Within HSEsol, a 2D sheet of CrPCl (+2% uniaxial strain in its plane, at right angles to a shortest lattice vector) is found to have a computed E$_g$ of 1.7 eV.

Within HSE, TaNbO$_5$ (Cmcm) is found to have a computed E$_g$ of 2.6 eV.

Within HSE06@PBE, B8 MgTe (-2% biaxial strain in the (10-10) plane) is found to have a computed E$_g$ of 1.4 eV. In experiments on unstrained MgTe (phase not stated), the band gap is 3.5 eV (approximate value).

Within GGA-PBE, Mg$_4$ZrSnSi$_2$N$_8$ (P1) is found to have a computed E$_g$ of 2.3 eV.

Within GW (G0W0 from PBE), In2AlP3 (P3m1) (-1% biaxial strain in the (11-20) plane) is found to have a computed E$_g$ of 1.8 eV.

2H-TaS2 (P63/mmc) (at 6 GPa) was studied in PBE+D3(BJ), where its computed E$_g$ equals 0.0 eV.

Within PBE0@PBE, AgNO3 (R3c) is found to have a computed E$_g$ of 4.1 eV.

Within GGA-PBE, Ni$_4$AgCuSn$_2$ (P4/mmm) (-1% uniaxial strain along [100]) is found to have a computed E$_g$ of 0.0 eV.

Within r²SCAN, a sheet of Mo3Se5S is found to have a computed E$_g$ of 1.6 eV.

Within HSEsol, AuSbS2 (P4mm) is found to have a computed E$_g$ of 0.0 eV.

CdGe$_2$HfO$_5$ (P3m1) was studied in GGA-PBE, where its computed E$_g$ equals 0.0 eV.

Within revPBE, NiAs-type TiSe (P6$_3$/mmc) is found to have a computed E$_g$ of 0.0 eV.

TiNi$_3$Si$_3$Ge (Pm) was studied in GGA-PBEsol, where its computed E$_g$ equals 0.0 eV.

BN (P$\bar{6}$m2) (+3% biaxial strain in the (0001) plane) was studied in GW (G0W0 from PBE), where its computed E$_g$ equals 5.5 eV. Experimentally, unstrained BN (P-6m2) has an optical gap of 6.04 eV (deep-UV cryogenic micro-photoluminescence of the exciton).

Within r²SCAN, ZnLa$_2$TiO$_6$ (R$\bar{3}$) is found to have a computed E$_g$ of 3.5 eV. In the lab, ZnLa2TiO6 (P21/c) shows a band gap of 3.9 eV (powder, diffuse reflectance).

Within PBE+U, ordered PbZr$_{0.5}$Ti$_{0.5}$O$_3$ (P4mm) is found to have a computed E$_g$ of 2.5 eV.

Within r²SCAN, Ga$_2$AlP$_3$ (I$\bar{4}$m2) (on the lattice of Ga2AlAs3) is found to have a computed E$_g$ of 1.7 eV.

Ba$_2$LaNbO$_6$ (C2/m) was studied in HSE06@PBE, where its computed E$_g$ equals 5.0 eV.

Within HSEsol, K$_3$Cu$_3$As$_2$ (R$\bar{3}$m) is found to have a computed E$_g$ of 2.1 eV.

InAl7N8 (P4/mmm) (+2% biaxial strain in the (001) plane) was studied in GGA-PBEsol, where its computed E$_g$ equals 2.4 eV.

epsilon-InSe was studied in HSE06@PBE, where its computed E$_g$ equals 0.9 eV. In experiments on it, the band gap is 1.31 eV (4 K, near-band-edge photoluminescence peak).

Within HSE06@PBE, Li$_3$PS$_4$ (I$\bar{4}$2m) (-0.75% biaxial strain in the (110) plane) is found to have a computed E$_g$ of 3.9 eV.

Within DFT-LDA, P$_2$TeO$_8$ (Pnnm) (started as Pnnm) (remark: doubtful: the gap is so narrow that the bands may be crossed or inverted) is found to have a computed E$_g$ of 0.0 eV.

hexagonal MoP (-3% biaxial strain in the (10-10) plane, other dimensions held) was studied in vdW-DF-cx, where its computed E$_g$ equals 0.0 eV. Experimentally, unstrained MoP (P-6m2) has a band gap of 0 eV (a metal, no gap).

Within GGA-PBEsol, Ti$_4$CN$_3$ (R$\bar{3}$m) (-1.5% biaxial strain in the (0001) plane) is found to have a computed E$_g$ of 0.0 eV.

Within GGA-PBE, ordered Sc$_{0.6}$In$_{0.2}$Al$_{0.2}$N (Cm) is found to have a computed E$_g$ of 0.9 eV.

Within HSE03, Pb3Zr2O7 (I4/mmm) is found to have a computed E$_g$ of 2.9 eV.

Within DFT-LDA, AlB3N4 (Imm2) (at 1.5 GPa) is found to have a computed E$_g$ of 2.8 eV.

Within PBE0@PBE, ordered Si$_{0.5}$Ge$_{0.5}$ (R$\bar{3}$m) (-0.5% biaxial strain in the (11-20) plane) is found to have a computed E$_g$ of 1.5 eV. When Si0.5Ge0.5 (alloy, amorphous) is measured, the optical gap is 1.43 eV (film, hydrogenated a-Si,Ge:H, about 50 at.% Ge, magnetron sputtered, Tauc plot).

Within HSE06@PBE, GeHf$_5$N$_8$ (Pm) is found to have a computed E$_g$ of 2.3 eV.

ZrSe$_2$ (I4$_1$/amd) was studied in r2SCAN+D3(BJ), where its computed E$_g$ equals 0.2 eV. When ZrSe2 (phase not stated) is measured, the band gap is 1.2 eV (single crystal, 298 K, indirect, E perpendicular to c, optical transmission).

ordered PbZr$_{0.5}$Hf$_{0.5}$O$_3$ (P4/mmm) (on the lattice of Pb2ZrTiO6) was studied in GGA-PBE, where its computed E$_g$ equals 2.4 eV.